monoclinic Se1 Te1 V2 in C2/m by MACE-MPA-0 (machine-learned potential) → volume per atom 19 A^3/atom
Cd3BeS2Se2 in P3m1 by DFT-PBE → density 4.795 g/cm³, average distance from each atom to its closest neighbor 2.445 Å, a-axis lattice constant 4.084 Å, lattice parameter c 13.62 Å, average distance from the Be site to its 4 nearest neighbors 2.389 Å
cubic Mo1 Ni1 Ti2 in Fm-3m by DFT-PBEsol (remark: without LO-TO splitting) → highest optical phonon frequency at Γ 270 1/cm
h-BN in P6_3/mmc, +1.12% [1-100]/[11-20] shear strain by rev-vdW-DF2 → average distance from each atom to its closest neighbor 1.445 Å, shortest N–neighbor distance in the first coordination shell 1.445 Å, d_max from N to its first coordination shell 1.453 Å
Zn3GeO4 in R3m, +0.5% biaxial strain in the (0001) plane by vdW-DF2 (remark: doubtful: the gap is so narrow that the bands may be crossed or inverted) → calculated minimum vertical band gap 0.615 eV
orthorhombic Ag2 Co1 Cu1 in Pmm2 by WC → magnetization M 0.4 μ_B/atom
rhombohedral C5 Ta8 in R-3m by DFT-PBEsol → D(E) averaged from about 0.4 eV below to about 0.4 eV above EF 0.424 states/eV per atom
trigonal Ge5 Si3 in P3m1, -1.2% strain applied along the [0001] axis by GFN1-xTB (tight binding) (remark: without LO-TO splitting) → highest optical phonon frequency at Γ 432 1/cm
orthorhombic As2 Ga3 P1 in Imm2 by DFT-PBEsol → ΔEf -0.3 eV atom⁻¹
orthorhombic H4 O3 Sr1 in Pmc2_1 by HSE06@PBE → calculated band-gap energy 6.2 eV
Mg2GaAl3O8 in C2/m, -1.6% biaxial strain in the (100) plane by DFT (LDA) → electron effective mass m* 0.34 mₑ
rhombohedral Cr1 Cu1 O2 in R-3m by WC (remark: not the ground state) → maximum spin magnetic moment on a single atom 2.672 Bohr magnetons [measured: ordered moment 2.8 μB (single crystal, for Cr, 5 K, neutron diffraction)]
tetragonal Ge1 Si7 in P-4m2 by DFT-r2SCAN → a-axis lattice constant 3.864 Å, lattice parameter c 10.93 Å, density 2.739 g/cm³, average distance from each atom to its closest neighbor 2.362 Å
rhombohedral C10 Si8 Sn1 Zr1 in R3m by PET-MAD-S 1.6 (machine-learned potential) → ΔEf -0.1 eV atom⁻¹
SiSn in C2/c, +0.5% biaxial strain in the (001) plane by GFN1-xTB (tight binding) (remark: without LO-TO splitting) → highest optical phonon frequency at Γ 513 1/cm
HfNb7C2N6 in Pmm2 by DFT-PBE → calculated band-gap energy 0.0 eV